* HfTiSiGe in Pm: GGA-PBE near-Fermi-level density of states (DOS, window half-width ≈ 0.2 eV) 0.246 states/eV per atom
* SiSn in F-43m: SCAN average electron effective mass 0.14 m_e
* Au$_3$Cu$_4$ in Imm2, ε$_{biax}$ = -1% in the (001) plane: GGA-PBEsol near-Fermi-level density of states (DOS, window half-width ≈ 0.2 eV) 0.276 states/eV per atom, strain energy per atom 1.717 meV atom⁻¹
* Ta2Mo3Co3 in Amm2, at 9 GPa: LDA near-Fermi-level density of states (DOS, window half-width ≈ 0.2 eV) 1.218 states/eV per atom
* ZrSSe in P3m1: r²SCAN+rVV10 reciprocal of the direction-averaged inverse hole effective mass 0.379 m_e
* L12 FePt$_3$: r²SCAN (remark: not the ground state) near-Fermi-level density of states (DOS, window half-width ≈ 0.2 eV) 0.698 states/eV per atom, average Fermi velocity 4.387 10⁵ m/s, degree of spin polarisation around E$_F$ -23.44 %, maximum atom-resolved spin moment 3.441 μ_B [experiment: ordered moment = 3.3 μB (for Fe, in the phase with alternating ferromagnetic (110) sheets, on a bulk sample)]
* CsTlAs$_2$F$_{12}$ in P$\bar{1}$, ε$_{biax}$ = -1.2% in the (001) plane: GGA-PBEsol volume 16.0 Å3/atom
* AuBr in P42/ncm, -2.25% uniaxial strain along [100]: HSE06@PBE calculated min. direct gap 2.339 eV
* Te in Pm-3m, -3% uniaxial strain along [110], other dimensions held: GGA-PBEsol (remark: doubtful) strain energy per atom 7.105 meV atom⁻¹
* Li$_2$HgV$_3$O$_8$ in P$\bar{1}$: r²SCAN net spin moment 0.21 μ_B/atom
* LiGaOTe in P3m1: GGA-PBE volume 18.4 Å3/atom
* Sr$_2$PbTiO$_6$ in P4/mmm: r²SCAN average electron effective mass 0.31 m_e
* Si$_2$GeO$_6$ in C2, ε$_{biax}$ = +2.4% in the (001) plane: GGA-PBEsol (remark: doubtful) reciprocal of the direction-averaged inverse hole effective mass 3.183 m_e
* Ca$_2$Mn$_2$N in P4/mmm, ε$_{biax}$ = -0.5% in the (001) plane: GGA-PBEsol (remark: doubtful: differences from other cells or methods may come from unequal k-meshes, smearings or other settings) maximum atom-resolved spin moment 3.860 μ_B
* rhombohedral KNbO$_3$ in R3m: MACE-MPA-0 (machine-learned potential) bulk modulus B 95 GPa [experiment: KNbO3 (perovskite, Amm2): bulk modulus = 138 GPa]
* ScAl3N4 in C2/m, on the lattice of GaAl3N4: GLLB-SC average electron effective mass 0.75 m_e
* ZrTiO$_4$ in Cm, ε$_{biax}$ = +3% in the (001) plane: GGA-PBEsol average electron effective mass 0.85 m_e
* GdNi$_9$Sn$_4$ in I4/mcm: PBE+U net spin moment 0.53 μ_B/atom
* CaCu5-type LaCo$_5$, ε$_{biax}$ = +0.8% in the (11$\bar{2}$0) plane: GGA-PBEsol net spin moment 1.13 μ_B/atom [experiment: unstrained LaCo5 (CaCu5 type, P6/mmm): saturation moment per atom = 1.18 μB (4.2 K)]
* MnCoSn2 in Fm-3m, -1.6% biaxial strain in the (111) plane: PET-OMat-S (machine-learned potential) (remark: not the ground state) strain energy per atom 1.028 meV atom⁻¹, mean in-plane stress (negative in compression) -0.245 GPa
* BaHfSbBi in R3m: GGA-PBE near-Fermi-level density of states (DOS, window half-width ≈ 0.2 eV) 0.241 states/eV per atom, average Fermi velocity 5.679 10⁵ m/s
* Bi$_2$Te$_2$S, two-dimensional structure: PET-OMat-S (machine-learned potential) lowest optical phonon frequency at Γ (imaginary shown as negative) 34.39 cm^-1
* Li$_3$Ga$_2$FeS$_6$, two-dimensional structure: GGA-PBEsol (remark: not the ground state) ionization potential 6.29 eV
* Ge$_3$N$_4$ in I$\bar{4}$3d: HSE06@PBE calculated bandgap energy 2.98 eV